CoPdSi<sub>2</sub> (cobalt palladium silicide) in #4, biaxial ε<sub>∥</sub> = -1.5%, (001) plane; DFT (PBEsol); electronic DOS in a window of about ±0.2 eV centered on the Fermi energy 0.410 states/eV per atom; energy relative to the unstrained structure 3.766 meV/atom; average in-plane normal stress (+ tensile, − compressive) -3.213 GPa
ordered In<sub>0.75</sub>Ga<sub>0.25</sub>Se in #65, uniaxial strain ∥ [001]: +1.5%; r2SCAN meta-GGA; average volume per atom 24.5 Å³/atom
YbC<sub>6</sub> (ytterbium carbide) in #194, biaxial ε<sub>∥</sub> = -2.25%, (0001) plane; PET-OMat-S (machine-learned potential) (remark: without LO-TO splitting); highest Γ-point phonon frequency 1612 cm^-1; vs observed: unstrained YbC6 (stage-1 graphite intercalation compound, P63/mmc): highest zone-centre phonon 1515 cm⁻¹ (300 K, micro-Raman)
Ba<sub>2</sub>NbZrO<sub>6</sub> (barium niobium zirconium oxide) in #123; DFT (PBEsol); lattice parameter a 4.134 angstrom; unit-cell edge length c 8.286 angstrom; crystallographic density D<sub>x</sub> 6.506 g/cc; average nearest-neighbour interatomic distance 2.223 angstrom; shortest Zr nearest-neighbour distance 2.067 angstrom; maximum distance from Zr to its first-shell neighbors 2.121 angstrom
CdPbO<sub>2</sub> (cadmium lead oxide) in #11, in the unit cell of CdSnO<sub>2</sub>; PBE+D3(BJ); calculated minimum direct band gap 1.190 eV
PtNi<sub>3</sub>GeSi<sub>3</sub> in #6; revTPSS; electronic DOS in a window of about ±0.2 eV centered on the Fermi energy 0.294 states/eV per atom
Ba<sub>2</sub>InSbO<sub>6</sub> in #123; r2SCAN meta-GGA; average volume per atom 14.5 Å³/atom
Ti<sub>2</sub>Si<sub>3</sub>C<sub>5</sub> in #160, biaxial ε<sub>∥</sub> = -1.2%, (0001) plane; PET-OMat-S (machine-learned potential); energy relative to the unstrained structure 4.390 meV/atom; average in-plane normal stress (+ tensile, − compressive) -5.161 GPa
WSeTe in #186, biaxial ε<sub>∥</sub> = -1.5%, (0001) plane; GW (G₀W₀@PBE); calculated bandgap energy 1.03 eV
Zn2NBr in P3m1, on the lattice of Zn2NI; HSE06 hybrid DFT; calculated minimum direct band gap 1.210 eV; vs observed: unstrained Zn2NBr (Pna21): band gap 3.28 eV
PtNi<sub>3</sub>Si<sub>4</sub> (platinum nickel silicide) in #65, in the unit cell of PtNi<sub>3</sub>Al<sub>4</sub>; LAK; electronic DOS in a window of about ±0.2 eV centered on the Fermi energy 0.311 states/eV per atom
Zr<sub>2</sub>Fe<sub>3</sub>Ge (zirconium iron germanide) in #194, uniaxial strain ∥ [0001]: +3%; AM05; net magnetic moment μ 0.70 μB/atom
Be<sub>5</sub>Zr intermetallic in #191; PW91; average volume per atom 10.4 Å³/atom
matlockite PbFCl in #129; DFT-LDA; crystallographic density D<sub>x</sub> 7.621 g/cc; average nearest-neighbour interatomic distance 2.667 angstrom; lattice parameter a 4.017 angstrom; unit-cell edge length c 7.068 angstrom; mean distance d<sub>avg</sub> of the 4 nearest atoms from the Pb site 2.491 angstrom; vs observed: density 7.12 g/cm³ (matlockite, microbalance), a = 4.1, c = 7.22 Å (matlockite, single crystal, X-ray rotation and Laue)
CoBrCl, freestanding sheet; r2SCAN meta-GGA; VBM depth below vacuum 6.72 eV
AgGaS<sub>2</sub> (silver gallium sulfide) in #31; DFT (PBEsol); electronic DOS in a window of about ±0.4 eV centered on the Fermi energy 0.060 states/eV per atom; ΔE relative to the I-42d configuration 93.80 meV/atom
Na<sub>6</sub>ZnSn<sub>2</sub> intermetallic in #12, biaxial ε<sub>∥</sub> = -1.6%, (010) plane; DFT-LDA; average volume per atom 25.0 Å³/atom; vs observed: unstrained Na6ZnSn2 (C2/m): volume 28.26 Å³/atom (293 K, diffraction)
ordered WS<sub>0.5</sub>Se<sub>1.5</sub> in #156, uniaxial strain ∥ [1-100]: -1%; vdW-DF-C09; reciprocal of the direction-averaged inverse hole effective mass 0.809 m₀; energy relative to the unstrained structure 1.235 meV/atom; axial stress under uniaxial loading (tensile positive) -2.010 GPa
YInAlN3 in P3m1, -3% biaxial strain in the (0001) plane, other dimensions held; GW (G₀W₀@PBE); calculated bandgap energy 2.17 eV
L12 NbRh<sub>3</sub>; DFT (PBE) (remark: without LO-TO splitting); highest Γ-point phonon frequency 209 cm^-1
ordered Sn<sub>0.5</sub>Si<sub>0.5</sub>O<sub>2</sub> in #216; PW91 (remark: doubtful); reciprocal of the direction-averaged inverse hole effective mass 2.173 m₀
ordered Ba<sub>0.5</sub>Sr<sub>0.5</sub>TiO<sub>3</sub> in #99, uniaxial strain ∥ [100]: -1.2%; PBE0; calculated bandgap energy 4.06 eV; vs observed: Ba0.5Sr0.5TiO3 (alloy, Pm-3m): optical gap 3.05 eV (film, spin-coated at 5500 rpm on Si, annealed at 850 C, Tauc plot from reflectance)
NaBaGaF<sub>6</sub> (sodium barium gallium fluoride) in #149; DFT (PBE); CBM effective mass 0.58 m₀
W4SeTe7 in P3m1; r2SCAN meta-GGA; calculated minimum direct band gap 0.697 eV
ordered Li<sub>0.5</sub>Na<sub>0.5</sub>Cl<sub>0.5</sub>Br<sub>0.5</sub> in #160, biaxial ε<sub>∥</sub> = -3%, (0001) plane; DFT (PBE); lattice parameter a 3.834 angstrom; unit-cell edge length c 19.93 angstrom; crystallographic density D<sub>x</sub> 2.852 g/cc; average nearest-neighbour interatomic distance 2.702 angstrom; shortest Cl nearest-neighbour distance 2.651 angstrom; maximum distance from Cl to its first-shell neighbors 2.792 angstrom
SnSi11 in Cm; PBE0@PBE; calculated bandgap energy 1.53 eV
BAlSb<sub>2</sub> in #160, biaxial ε<sub>∥</sub> = -1%, (0001) plane; MACE-MPA-0 (machine-learned potential); average volume per atom 23.6 Å³/atom
L10 CuNi; DFT (PBEsol); average volume per atom 10.8 Å³/atom
Ta<sub>6</sub>CN<sub>2</sub> in #149; SevenNet-0 (machine-learned potential); min. optical phonon freq. at Γ (imag. as negative) 85.80 cm^-1
ZrCoBi in F-43m, +4.5% biaxial strain in the (110) plane; r2SCAN meta-GGA; crystallographic density D<sub>x</sub> 9.563 g/cc; average nearest-neighbour interatomic distance 2.658 angstrom; shortest Bi nearest-neighbour distance 2.693 angstrom; maximum distance from Bi to its first-shell neighbors 2.767 angstrom; strain perpendicular to the (110) plane -3.451 %
Co<sub>2</sub>PtAl intermetallic in #47; EAM (force field); polycrystalline shear modulus in the Voigt-Reuss-Hill approximation 53.35 GPa; isotropic Young's modulus in the Voigt–Reuss–Hill (VRH) scheme 144.8 GPa; polycrystalline Poisson's ratio ν (Hill average) 0.357; longitudinal sound speed in the polycrystalline material 4.734 km s⁻¹; shear sound speed (polycrystalline) 2.231 km s⁻¹; θ<sub>D</sub>^el 316.6 K
TiSi<sub>2</sub>O<sub>6</sub> in #21; HSE06 hybrid DFT; calculated minimum direct band gap 6.109 eV